Computed values

According to r2SCAN, the (102) SrPd2Ge2 surface [I4/mmm, No. 139] has a surface formation energy of 0.9 J/m2. At the r2SCAN level, the (001) RbGe3As3 surface [Pnma, No. 62] shows a VBM depth below vacuum of 3.0 eV. According to rev-vdW-DF2, KCl5 [Cm, No. 8] has a crystal density of 2.01 g/cm^3 and a signed distance to the hull of all other phases (positive above) of 32 meV/atom. According to r2SCAN, Ti4BeBi2 [I4/mcm, No. 140] (remark: the magnetic order is undecided) has a maximum magnetic moment on an individual atom of 0.69 Bohr magnetons, a saturation magnetisation μ_0M_s of 0.33 T, a magnitude of the spin polarisation of the Fermi-level density of states of 0.00 % and a ferromagnetic stabilization energy relative to the lowest competing magnetic order of 1 meV per magnetic atom. At the r2SCAN level, CaMgF4 [C2/c, No. 15] shows a G of 43 GPa and a modulus of elasticity in tension of 111 GPa. According to r2SCAN, Mg2Te3O8 [C2/c, No. 15] has a B0 of 50 GPa. At the PBEsol level, Ti4Cr2Ge5 [Ibam, No. 72] shows a magnetic moment per atom of 0.0 μB per atom. At the r2SCAN+U fit to orders, Monte Carlo level, NiMnSc2O6 [P21/c] (couplings: orders, transition: Curie, tesla: 5) shows a Curie temperature TC by total-energy mapping of 21 K. At the r2SCAN level, Sc5Ir19P12 [P-62m, No. 189] shows a heat of formation of -0.8 eV/atom. At the r2SCAN level, Cr3B4 [Immm] shows a crystal density of 5.77 g/cm^3, a signed distance to the hull of all other phases (positive above) of 11 meV/atom, an E_coh of 5.41 eV/atom and a Fermi-level density of states of 0.44 per eV per atom. In the lab, Cr3B4 (Immm) shows a density of 5.8 g/cm³ (orthorhombic, D7b type, calculated from lattice constants). According to diffusion Monte Carlo on cohesion (with LDA's fixed nodes), Mg2Ge2SbP3 [C2, No. 5] has a diffusion Monte Carlo cohesive energy of 3.24 eV/atom. At the r2SCAN+rVV10 level, rock salt BaTe shows a B0 of 32 GPa. Experiment gives BaTe (Fm-3m) a bulk modulus of 29.4 GPa (high-pressure x-ray diffraction). At the r2SCAN level, Mn3Ga [I4/mmm, No. 139] shows a crystal density of 6.73 g/cm^3, a signed distance to the hull of all other phases (positive above) of -32 meV/atom, an E_coh of 3.29 eV/atom and a Fermi-level density of states of 0.62 per eV per atom. In experiments on it, the density is 7184 kg/m³ (tetragonal, 300 K, from X-ray cell). According to r2SCAN, La3Ni13B2 [P6/mmm, No. 191] has a crystal density of 8.36 g/cm^3, a signed distance to the hull of all other phases (positive above) of 5 meV/atom, an E_coh of 5.03 eV/atom and a Fermi-level density of states of 0.47 per eV per atom. At the r2SCAN+U level, distorted infinite-layer CaFeO2 shows a maximum magnetic moment on an individual atom of 3.35 Bohr magnetons, a saturation magnetisation μ_0M_s of 0.00 T and a ferromagnetic stabilization energy relative to the lowest competing magnetic order of -92 meV per magnetic atom. At the r2SCAN level, half-Heusler ZrPtPb shows a highest longitudinal piezoelectric stress constant of 0.21 C/m², a piezoelectric charge coefficient d33 along the direction of its maximum of 1.6 pC/N, a maximum longitudinal piezoelectric voltage coefficient of 8.1 mV m/N, a largest shear piezoelectric strain constant of 2.8 pC/N, a piezoelectric d coefficient for hydrostatic loading of 0.0 pC/N and a highest piezoelectric coupling k² for thickness-longitudinal vibration of 0.1 %. At the r2SCAN level, the (110) Ru3Si surface [P4/mmm, No. 123] shows a vacuum work function of 4.9 eV. According to r2SCAN, zinc blende MgSe has a B0 of 50 GPa. As measured, MgSe (Fm-3m) has a bulk modulus of 62.8 GPa (powder, energy-dispersive X-ray diffraction under pressure). At the r2SCAN level, Nb2Se2S [P21/m, No. 11] shows a B0 of 76 GPa. At the diffusion Monte Carlo on cohesion (with LDA's fixed nodes) level, ordered CaSe0.2S0.8 [I4/mmm, No. 139] shows a diffusion Monte Carlo cohesive energy of 4.76 eV/atom. At the r2SCAN level, Ba3Gd2O7 [I4/mmm, No. 139] shows a heat of formation of -2.9 eV/atom. At the AFQMC on cohesion (against r2SCAN) level, KBaP [F-43m] shows an auxiliary-field quantum Monte Carlo correction to the cohesive energy of -0.06 eV/atom. According to r2SCAN, Ni3B [Pnma, No. 62] has a B0 of 251 GPa. According to r2SCAN, the (111) Mn2Pd3 surface [Cmmm, No. 65] has a surface formation energy of 1.8 J/m2.